Crystal, Symmetry, System, Method, Remark, Result, experiment
trigonal Al2WSiON4, "P3m1, trigonal", -, r2SCAN+rVV10, -, density 6.04 g/cm³; energy above competing phases 96 meV/atom; cohesive energy 6.31 eV/atom, -
triclinic Na5AgP6O18, "P1, triclinic", -, DFT-HSE06, -, calculated least direct gap 5.48 eV, -
(01-12)-oriented trigonal MgBeBN surface, "P-3m1, trigonal", -, DFT-r2SCAN, -, work function 3.33 eV, -
orthorhombic gallium antimonate, "Cmmm, orthorhombic", -, DFT-r2SCAN, -, density 6.56 g/cm³; energy above competing phases -99 meV/atom; cohesive energy 4.59 eV/atom, "GaSbO4 (tetragonal, P42/mnm): density 6.57 g/cm³"
trigonal BaCa2Cd6P6, "P-31m, trigonal", -, DFT-r2SCAN, -, "density-of-states mass of the electrons 0.14 mₑ; density-of-states mass of the holes 0.79 mₑ; electrons' least distance to the next band, among the states near their edge 0.15 eV; electron mass in the lightest direction 0.13 mₑ; electron mass in the heaviest direction 0.19 mₑ; distance from the electrons' edge to the other spin's 0.00 eV", -
tetragonal Tl3MoF6, "I4/m, tetragonal", -, DFT-r2SCAN, the magnetic order is undecided, largest atomic moment 1.70 μB; magnetisation 0.18 T; lead of parallel spins over the best other order 0.0 meV per magnetic atom, -
orthorhombic HgAsP, "C222_1, orthorhombic", temperature: 300, "derived from AMSET without the carriers' screening of phonons (r2SCAN's bands fitted to HSE06's, with spin-orbit coupling), and from the phonons' Boltzmann equation (r2SCAN+rVV10)", -, peak figure of merit with holes at 600 K for the lattice scaled from 300 K 0.71, -
orthorhombic TiSnO4, "Pnc2, orthorhombic", -, DFT-r2SCAN, -, energy of formation -2.57 eV per atom, -
Ca2TaNbN4, P2/m, -, DFT-r2SCAN, -, volume 12.1 Å³ per atom, -
monoclinic Cs4Rb2Ti2O7, "P2_1/c, monoclinic", -, DFT-HSE06, -, calculated least direct gap 4.91 eV; calculated band gap with spin-orbit coupling 4.91 eV, -
hexagonal cadmium carbodiimide, "P6_3/mmc, hexagonal", -, r2SCAN+D4, -, volume 13.0 Å³ per atom, CdCN2 (R-3m): volume 13.10 Å³/atom (diffraction)
cubic K3BaNb4O12, "Im-3m, cubic", -, DFT-r2SCAN, -, density 5.21 g/cm³; energy above competing phases 0 meV/atom; cohesive energy 6.10 eV/atom; states at Fermi level 0.15 per eV per atom, -
cubic Au3VTe4, "P-43m, cubic", -, r2SCAN+rVV10, -, shear modulus 15 GPa; Young's modulus 39 GPa, -
LiMnAu, P4/nmm, -, DFT-r2SCAN, -, lowest plasma frequency of any direction 1.77 eV; highest plasma frequency of any direction 5.10 eV; plasma frequency along a 5.10 eV; plasma frequency along b 5.10 eV; plasma frequency along c 1.77 eV; root-mean-square Fermi velocity 5.09 10⁵ m/s, -
SbNOF6, P-1, -, r2SCAN+rVV10, -, calculated band gap 3.37 eV, -
(101)-oriented tetragonal CuHgCdInS4 surface, "I-4, tetragonal", -, r2SCAN+rVV10, -, surface energy 0.57 J/m², -
trigonal Lu2O2(O2), "P-3m1, trigonal", -, DFT-r2SCAN, -, energy of formation -3.06 eV per atom, -
trigonal molybdic anhydride, "P31m, trigonal", -, r2SCAN+rVV10, -, energy of formation -2.07 eV per atom, "MoO3 (orthorhombic, Pnma): formation enthalpy -745 kJ/mol (298 K)"
(12-3)-oriented monoclinic ordered Ga0.5Al0.5Sb0.8As0.2 surface, "P2, monoclinic", -, DFT-r2SCAN, -, surface energy 0.63 J/m², -
ScCo2Si2, I4/mmm, "(103) surface, no spin", DFT-PBEsol, -, work function 4.53 eV, -
Tm4PtAl, F-43m, -, DFT-r2SCAN, -, spread of the superconducting gap over the Fermi surface in r2SCAN 20 %; coherence length without defects in r2SCAN 96 nm; London penetration depth without defects in r2SCAN 129 nm; product of λ and the phonons' mean square energy in r2SCAN 81 meV²; logarithmic mean energy of the phonons that couple in r2SCAN 9.0 meV, -
orthorhombic CoFe2S3, "Imm2, orthorhombic", -, "Meep, on r2SCAN with the gap of HSE06", -, wire-grid extinction ratio at 193 nm 11.2 dB; wire-grid transmittance at 193 nm 38 %, -
tetragonal RuBeSi, "I4mm, tetragonal", -, "HSE06 with spin-orbit coupling where it matters, over all directions", -, mean electron mass 0.66 electron masses, -
LaIn(BO3)2, R-3, -, DFT-HSE06, -, calculated band gap 5.84 eV, -